Calculations on K2NiO2 in I4/mmm with HSE06 hybrid DFT yield a highest magnetic moment on any atom of 1.43 μ_B, a volume magnetization μ<sub>0M</sub> of 0.00 T and an energy of the lowest non-ferromagnetic order relative to the ferromagnetic state of -7 meV per magnetic atom. Calculations on MnNbP in Pnma with r2SCAN meta-GGA yield a highest magnetic moment on any atom of 2.48 μ_B, a volume magnetization μ<sub>0M</sub> of 0.00 T, a spin polarization ratio at the Fermi energy (absolute value) of 0.00 % and an energy of the lowest non-ferromagnetic order relative to the ferromagnetic state of -95 meV per magnetic atom. Experimentally, MnNbP (Pnma) has an ordered moment of 1.2 μB (orthorhombic Pnma, for Mn, earlier magnetic structure determination). With r2SCAN meta-GGA, we obtain for La2MnH6 in Fm-3m a highest magnetic moment on any atom of 0.26 μ_B, a volume magnetization μ<sub>0M</sub> of 0.07 T, a spin polarization ratio at the Fermi energy (absolute value) of 52 % and an energy of the lowest non-ferromagnetic order relative to the ferromagnetic state of 21 meV per magnetic atom. With r²SCAN+U+rVV10, we obtain for Mn<sub>9</sub>Cu<sub>6</sub>O<sub>20</sub> in Cm a highest magnetic moment on any atom of 3.96 μ_B, a volume magnetization μ<sub>0M</sub> of 0.93 T, a spin polarization ratio at the Fermi energy (absolute value) of 100 % and an energy of the lowest non-ferromagnetic order relative to the ferromagnetic state of -32 meV per magnetic atom. Calculations on GaV<sub>8</sub> in I4/mmm with r2SCAN meta-GGA yield a highest magnetic moment on any atom of 0.80 μ_B, a volume magnetization μ<sub>0M</sub> of 0.00 T, a spin polarization ratio at the Fermi energy (absolute value) of 0.00 % and an energy of the lowest non-ferromagnetic order relative to the ferromagnetic state of -11 meV per magnetic atom. With r2SCAN meta-GGA, we obtain for FeMnSi<sub>2</sub> in P2<sub>1</sub> a highest magnetic moment on any atom of 1.99 μ_B, a volume magnetization μ<sub>0M</sub> of 0.81 T, a spin polarization ratio at the Fermi energy (absolute value) of 67 % and an energy of the lowest non-ferromagnetic order relative to the ferromagnetic state of 21 meV per magnetic atom. With HSE06 hybrid DFT, we obtain for BaCr2O4 in Pmmn a highest magnetic moment on any atom of 2.44 μ_B, a volume magnetization μ<sub>0M</sub> of 0.00 T and an energy of the lowest non-ferromagnetic order relative to the ferromagnetic state of -26 meV per magnetic atom. With r²SCAN+rVV10, we obtain for Sm₄InS₂ in Cmcm (remark: 4f moments left out; the magnetic order is undecided) a highest magnetic moment on any atom of 0.09 μ_B, a volume magnetization μ<sub>0M</sub> of 0.05 T and a spin polarization ratio at the Fermi energy (absolute value) of 19 %. With r2SCAN meta-GGA, we obtain for SnNiCoSc in F-43m a highest magnetic moment on any atom of 1.58 μ_B, a volume magnetization μ<sub>0M</sub> of 0.38 T, a spin polarization ratio at the Fermi energy (absolute value) of 52 % and an energy of the lowest non-ferromagnetic order relative to the ferromagnetic state of 30.8 meV per magnetic atom. Calculations on SrFe2Si2 in I4/mmm with r2SCAN meta-GGA yield a highest magnetic moment on any atom of 2.46 μ_B, a volume magnetization μ<sub>0M</sub> of 0.00 T, a spin polarization ratio at the Fermi energy (absolute value) of 0.00 % and an energy of the lowest non-ferromagnetic order relative to the ferromagnetic state of -45 meV per magnetic atom. Calculations on Lu3Th in P63/mmc with r2SCAN meta-GGA yield a highest magnetic moment on any atom of 0.21 μ_B, a volume magnetization μ<sub>0M</sub> of 0.09 T, a spin polarization ratio at the Fermi energy (absolute value) of 8 % and an energy of the lowest non-ferromagnetic order relative to the ferromagnetic state of 4 meV per magnetic atom. Calculations on IrSr<sub>4</sub>O<sub>6</sub> in R-3c with r2SCAN meta-GGA (remark: the magnetic order is undecided) yield a highest magnetic moment on any atom of 0.47 μ_B, a volume magnetization μ<sub>0M</sub> of 0.07 T and an energy of the lowest non-ferromagnetic order relative to the ferromagnetic state of 0.0 meV per magnetic atom. Calculations on CrSr<sub>3</sub>S<sub>5</sub> in P6<sub>3</sub>/mcm with r2SCAN meta-GGA yield a highest magnetic moment on any atom of 2.70 μ_B, a volume magnetization μ<sub>0M</sub> of 0.00 T, a spin polarization ratio at the Fermi energy (absolute value) of 0.00 % and an energy of the lowest non-ferromagnetic order relative to the ferromagnetic state of -46 meV per magnetic atom. Calculations on Y2W2O7 in C2/m with r²SCAN+U (remark: the magnetic order is undecided) yield a highest magnetic moment on any atom of 1.46 μ_B, a volume magnetization μ<sub>0M</sub> of 0.00 T and an energy of the lowest non-ferromagnetic order relative to the ferromagnetic state of -7 meV per magnetic atom. With HSE06 hybrid DFT, we obtain for Fe<sub>9</sub>O<sub>10</sub> in P-1 a highest magnetic moment on any atom of 3.94 μ_B, a volume magnetization μ<sub>0M</sub> of 0.00 T and an energy of the lowest non-ferromagnetic order relative to the ferromagnetic state of -33 meV per magnetic atom. Experimentally, Fe0.9O (alloy, Fm-3m) has a saturation magnetisation of 0.276 T (low temperature, anomalous ferromagnetic-like off-stoichiometric sputtered film, antiferromagnetic in bulk, SQUID magnetometry). With r2SCAN meta-GGA, we obtain for TiMnSr<sub>3</sub>O<sub>7</sub> in Cmcm a highest magnetic moment on any atom of 2.44 μ_B, a volume magnetization μ<sub>0M</sub> of 0.00 T and an energy of the lowest non-ferromagnetic order relative to the ferromagnetic state of -18 meV per magnetic atom.